- Ca-Cd-Fe-Zn compound CaCdFe$_5$Zn$_5$ [P3m1]: MACE-MPA-0 (machine-learned potential) E$_f$ 0.09 eV per atom
- Nb-Mo-Pt-Al compound Nb$_3$Mo$_3$PtAl [R3], -2% uniaxial strain along [0001]: r²SCAN DOS near E$_F$ (about ±0.2 eV) 1.112 states/eV per atom
- In$_3$AsSb$_2$ [P3m1]: PET-OMAD-S (machine-learned potential) average volume per atom 32.4 A^3/atom
- tungsten rhenium sulfide WReS$_4$, two-dimensional crystal, +1% biaxial strain in its plane: GGA-PBEsol DOS near E$_F$ (about ±0.2 eV) 0.501 states/eV per atom, E$_{strain}$ 1.891 meV/atom, average in-plane stress (tensile positive) 1.159 N/m
- ideal β-cristobalite SiO$_2$, +1% biaxial strain in the (111) plane, other dimensions held: GGA-PBEsol calculated direct band gap 5.383 eV [expt.: unstrained SiO2 (P42/mnm): optical gap 8.75 eV (single crystal, 290 K, optical absorption threshold)]
- Ag$_2$V$_3$S$_6$Te [P-62m]: GGA-PBEsol average volume per atom 16.9 A^3/atom [expt.: volume 17.74 Å³/atom (293 K, diffraction)]
- LiBiO3 [R-3c]: MACE-MPA-0+D3(BJ) (machine-learned potential) min. optical phonon freq. at Γ (imag. as negative) -153.2 cm⁻¹
- SiTa [I-4m2], on the lattice of SiGa: PW91 DOS near E$_F$ (about ±0.2 eV) 0.612 states/eV per atom
- WSe3 [Pm-3m]: PET-MAD-S 1.6 (machine-learned potential) arithmetic mean of the Voigt and Reuss shear moduli 22.73 GPa, Hill Young's modulus E$_H$ 62.25 GPa, stiffness matrix element C11 176.4 GPa, stiffness matrix element C12 31.25 GPa, stiffness matrix element C44 7.61 GPa
- ordered Hf$_{0.25}$Ti$_{0.75}$Si$_2$ [Amm2], -2% biaxial strain in the (100) plane: GGA-PBEsol a-axis length 7.245 Å, cell parameter along the b axis 3.491 Å, unit-cell parameter c 13.37 Å, mass density 5.368 g cm⁻³, average nearest-neighbor distance 2.492 Å, shortest Si–neighbor distance in the first coordination shell 2.374 Å
- Ag-Bi compound AgBi$_3$ [Cmmm]: GGA-PBEsol average volume per atom 27.4 A^3/atom
- Mo3 Re1 S8 [Pmm2], -1.6% equibiaxial strain in (010): rev-vdW-DF2 average volume per atom 17.3 A^3/atom